Calculations on tetragonal Gd2Cu6P5 in I4/mmm with DFT (r2SCAN) yield an enthalpy of formation of -0.59 eV/atom. With DFT (r2SCAN), we obtain for monoclinic BaSeO3 in P21/m a mean atomic volume of 17.5 Å3/atom. With hybrid DFT (HSE06), we obtain for Cs2AgBiBr6 double perovskite a calculated electronic band gap of 2.08 eV. In experiments on it, the band gap is 1.95 eV (double perovskite, diffuse reflectance). Calculations on cubic MgTe in Pm-3n with HSEsol yield an enthalpy of formation of -0.91 eV/atom. In experiments on MgTe (P63mc), the formation enthalpy is -208 kJ/mol, or -1.08 eV/atom (powder, tabulated experimental enthalpy). With DFT (r2SCAN), we obtain for tetragonal Mn4FePt5 in P4/mmm a D_calc of 14.28 g/cm^3, a formation energy with respect to competing phases of 8 meV atom⁻¹, a crystal binding energy relative to isolated atoms of 5.27 eV/atom and an electronic density of states at the Fermi level N(EF) of 0.30 per eV per atom. With DFT (r2SCAN), we obtain for monoclinic Sr2HfZrO6 in P21/c an enthalpy of formation of -3.62 eV/atom. With DD-RSH-CAM with spin-orbit coupling, we obtain for tetragonal BaCuSeF in P4/nmm a calculated electronic band gap of 3.39 eV. In the lab, it shows a band gap of 3.0 eV (298 K, bulk sample, undoped). Calculations on rock-salt TaN with hybrid DFT (HSE06) yield a D_calc of 15.40 g/cm^3. Measurements on it find a density of 15.6 g/cm³ (δ, fcc).